* CuPt-ordered In0.5Ga0.5Sb (space group R3m): r2SCAN (remark: without LO-TO splitting) top optical phonon 209 cm-1
* ZrTi3Si4 (space group Pm): PBE volume 16 Å³/atom
* Ca3Cu7NiSn4 (space group P63mc): PBE energy of formation -0.3 eV/atom
* NiPt (space group R-3m), -1.2% uniaxial strain along [0001]: PBEsol density of states within about 0.2 eV of the Fermi level 1.466 states/eV per atom, mean Fermi velocity 3.328 10⁵ m/s, spin polarisation near the Fermi level -61.46 %, largest spin moment on one atom 0.765 μB, energy relative to the unstrained cell 2.052 meV/atom, uniaxial stress, positive in tension -4.183 GPa; vs expt.: unstrained Ni0.5Pt0.5 (alloy, Fm-3m): ordered moment = 0.28 μB (for Ni, magnetic diffuse neutron scattering)